The (11-20) surface plane of TlBiSeTe (space group R3m, no. 160) (thickness t = 6.6 Å) was studied in HSE06@PBE, where its computed energy band gap equals 0.61 eV.
Within PET-OMat-S+D3(BJ) (machine-learned potential), neutral interstitial Se (Se<sub>i</sub>) in ordered W<sub>0.25</sub>Mo<sub>0.75</sub>Se<sub>2</sub> (space group P-6m2, no. 187) (36-site supercell, all Δμ = 0 relative to the elemental phases) is found to have a formation energy E<sub>f</sub> of 2.31 eV.
Within PBEsol, ordered Ta<sub>0.25</sub>Nb<sub>0.75</sub>As<sub>0.25</sub>P<sub>0.75</sub> (space group Pmm2, no. 25) is found to have an a-axis length of 3.333 angstrom, a length of lattice vector b of 3.358 angstrom and a unit-cell parameter c of 11.37 angstrom.
Within PBEsol+D3(BJ), neutral interstitial Se (Se<sub>i</sub>) in ordered Cd<sub>0.25</sub>Zn<sub>0.75</sub>S<sub>0.5</sub>Se<sub>0.5</sub> (space group Cm, no. 8) (32-atom supercell, +2.4% in-plane biaxial strain, (11-20)-oriented in the ordered crystal's frame, pure-element reservoirs) (remark: doubtful: it includes the strain energy of another functional's geometry) is found to have a formation energy E<sub>f</sub> of 1.45 eV.
A sheet of TaMoSe4 (space group Cm) (1 layer) was studied in optB88-vdW, where its ΔE<sub>f</sub> equals -0.65 eV/atom.
Within PBE+U, AuCrV<sub>2</sub>O<sub>7</sub> (space group C2, no. 5) is found to have a highest spin magnetic moment among all atomic sites of 2.897 μB.
MnSnGe (space group P4/nmm, no. 129) was studied in LDA (remark: not the ground state; doubtful: it includes the strain energy of another functional's geometry), where its ΔE<sub>f</sub> equals 0.17 eV/atom.
Within r²SCAN, an O dopant on a N site (O<sub>N</sub>) (next to 1 Al and 3 In) in ordered In<sub>0.5</sub>Al<sub>0.5</sub>N (space group R3m, no. 160) (1 in every 14 substituted) (remark: doubtful: it includes the strain energy of another functional's geometry) is found to have an energy of substitution of -2.03 eV.
ordered Cd<sub>0.75</sub>Hg<sub>0.25</sub>S<sub>0.25</sub>Te<sub>0.5</sub>Se<sub>0.25</sub> (space group Cm, no. 8) was studied in PET-OMat-S+D3(BJ) (machine-learned potential), where its Voigt–Reuss–Hill shear modulus equals 13.25 GPa, its isotropic Young's modulus in the Voigt–Reuss–Hill (VRH) scheme equals 35.93 GPa, its Γ-point frequency of the computational cell's topmost phonon branch equals 253.3 1/cm, its energy of mixing ΔE<sub>mix</sub> (reference states: Cd<sub>3</sub>HgSTe<sub>3</sub> and Cd<sub>3</sub>HgSSe<sub>3</sub>, both in space group R3m) equals 6.151 meV atom⁻¹, its isotropic Poisson ratio (VRH) equals 0.356 and its longitudinal sound velocity v<sub>l</sub> (polycrystalline) equals 3.114 km/s.
Neutral interstitial In (In<sub>i</sub>) in cubic spinel CdIn<sub>2</sub>O<sub>4</sub> (cell size N<sub>atoms</sub> = 28) was studied in PBE, where its maximum atomic displacement in the host lattice equals 1.567 angstrom.
The (010) surface plane of PbZrS<sub>3</sub> (space group Pnma, no. 62) (thickness t = 5.6 Å) was studied in HSE06@PBE, where its computed minimum direct band gap equals 2.610 eV.
The (110) surface plane of ordered In<sub>0.5</sub>Ga<sub>0.5</sub>Se (space group P4/mmm, no. 123) (thickness t = 8.5 Å) was studied in PBEsol, where its density of states within about 0.2 eV of the Fermi energy equals 0.422 states/eV per atom.
Within PBE+D3(BJ), neutral Se on the Mo site (Se<sub>Mo</sub>) (next to 6 Se) in ordered MoSe<sub>1.5</sub>Te<sub>0.5</sub> (space group P3m1, no. 156) (cell size N<sub>atoms</sub> = 24) is found to have a mean radial displacement of the defect's first coordination shell (positive outward) of 0.097 angstrom and a maximum atomic displacement in the host lattice of 0.218 angstrom.
The (110) surface plane of Li<sub>3</sub>Cd (space group Fm-3m, no. 225) (thickness t = 9.3 Å) was studied in LDA, where its electron work function equals 2.95 eV.
Within PET-MAD-S 1.6 (machine-learned potential), ordered Zr<sub>0.5</sub>Ti<sub>0.5</sub>Ge<sub>0.5</sub>Si<sub>1.5</sub> (space group C2, no. 5) (remark: without LO-TO splitting) is found to have a highest Γ-point phonon frequency of 386 1/cm.
Within PBE, Bi substituting for Ti in rutile TiO2 (space group P42/mnm) (1 in 8) (remark: doubtful: it includes the strain energy of another functional's geometry) is found to have an energy of substitution of 7.85 eV.
Within PBEsol, the (0001) surface plane of Cu<sub>3</sub>Sn (space group P6<sub>3</sub>/mmc, no. 194) (thickness t = 6.4 Å) (remark: doubtful) is found to have a density of states within about 0.2 eV of the Fermi energy of 0.389 states/eV per atom.
A Ga dopant on an Al site (Ga<sub>Al</sub>) in NiAl<sub>2</sub> (space group I4/mmm, no. 139) (1 in every 18 substituted) was studied in PBEsol, where its a-axis length equals 3.132 angstrom, its unit-cell parameter c equals 8.033 angstrom, its ⟨d⟩ from the doped site to its 10 NNs equals 2.622 angstrom and its relative change in volume per atom equals 0.068 %.
Within BLYP, ordered Sn<sub>0.5</sub>Ge<sub>0.5</sub>O<sub>2</sub> (space group Pmmm, no. 47) is found to have a ΔE<sub>f</sub> of -1.42 eV/atom.
The (100) surface of perovskite BaZrS3 (space group Pnma) (10.8 Å film) was studied in AM05, where its computed energy band gap equals 0.89 eV. Measurements on bulk BaZrS3 (distorted perovskite, Pnma) find a band gap of 1.7 eV (powder, photoluminescence and diffuse reflectance).
The (001) surface plane of pyrite-type PdAs<sub>2</sub> (thickness t = 6.0 Å) was studied in LDA, where its computed energy band gap equals 0.15 eV.
A neutral Kr interstitial in Sn3GeS4Se4 (space group P-3m1) (36-atom cell, from the pure elements) was studied in SevenNet-0+D3(BJ) (machine-learned potential), where its formation energy E<sub>f</sub> equals 2.31 eV.
The (010) surface plane of Ga<sub>3</sub>P<sub>2</sub>As (space group Cm, no. 8) (thickness t = 11.7 Å) was studied in PBEsol, where its surface energy equals 0.77 J/m2.
ordered Rb<sub>0.5</sub>K<sub>1.5</sub>HgO<sub>2</sub> (space group Amm2, no. 38) was studied in PBEsol, where its volumetric mass density equals 5.054 g cm⁻³, its average nearest-neighbor distance ⟨d<sub>NN</sub>⟩ equals 2.252 angstrom, its a-axis length equals 5.591 angstrom, its length of lattice vector b equals 5.599 angstrom, its unit-cell parameter c equals 14.02 angstrom and its mean bond length at the K site for 5-fold coordination equals 2.789 angstrom.